First-principles data

formula & space group & system & method & remark & result & experiment \\
\hline
O$_{6}$PbSnTi$_{2}$ & No. 38 & neutral tin self-interstitial (Sn$_{\mathrm{i}}$), supercell of 30 atoms & DD-r²SCANH & - & calculated energy of the lowest unoccupied state relative to the highest occupied state 1.079 eV & - \\
Co$_{4}$Fe$_{3}$Ni$_{5}$ & No. 10 & neutral nickel-site vacancy (V$_{\mathrm{Ni}}$) (site 1 of 3), supercell of 24 atoms & PBEsol+DMFT & - & max. long-lived d moment (PM state) 2.407 μB; maximum short-time (τ = 0) d-shell moment 2.681 μB & - \\
BPt$_{2}$ & - & (010) film, approx. thickness 8 Å, Pd instead of the outermost Pt & TM & doubtful & electronic DOS in a window of about ±0.2 eV centered on the Fermi energy 0.345 states/eV per atom & - \\
SnTe$_{2}$(0001) surface & No. 164 & 5.7 Å thick & HISS & - & ionization potential 6.13 eV & - \\
Sc3CoZn2 & P4/mmm & - & DFT (PBEsol) & - & electronic DOS in a window of about ±0.4 eV centered on the Fermi energy 0.763 states/eV per atom; spin polarization near the Fermi level -0.47 %; max. atomic spin moment m$_{s}$ 0.242 μB & - \\
O$_{6}$Sr$_{2}$TeZn & No. 12 & fluorine substitutional on oxygen (F$_{\mathrm{O}}$) (5-fold site), 1 out of 24 & LMBJ & - & calculated widest gap in the density of states around E$_{F}$ 2.808 eV; calculated energy of the lowest unoccupied state relative to the highest occupied state 0.000 eV & undoped O6Sr2TeZn (C2/m): band gap = 4.14 eV (powder, 298 K, diffuse reflectance) \\
BaO$_{3}$PtSr & No. 12 & - & CAM-B3LYP & doubtful: the step to a band edge, which was taken from another method's bands, may not hold here & calculated widest gap in the density of states around E$_{F}$ 4.825 eV; calculated energy of the lowest unoccupied state relative to the highest occupied state 4.825 eV & - \\
Ta2SnO6 & C2/m & (010) surface, 7.7 Å film & DFT (PBEsol) & - & surface energy 0.62 J/m2 & - \\
Ge$_{2}$SbTe$_{4}$(1 1 0) surface & No. 12 & 3.9 Å thick & r2SCAN meta-GGA & - & electronic DOS in a window of about ±0.2 eV centered on the Fermi energy 0.478 states/eV per atom & - \\
Ce2N2Se & P-3m1 & (11-20) surface, 5.8 Å film & HSE06 hybrid DFT & - & calculated VBM–CBM gap 2.07 eV & - \\
PuRh3 & Pm-3m & (111) surface, 9.1 Å film & DFT (PBEsol) & - & calculated VBM–CBM gap 0.00 eV & bulk PuRh3 (AuCu3 type, Pm-3m): band gap = 0 eV (metallic, no gap) \\
CaMg$_{3}$Zn(0 1 0) surface & No. 11 & 4.3 Å thick & HSE06 hybrid DFT & doubtful: it includes the strain energy of another functional's geometry & surface energy 0.73 J/m2 & - \\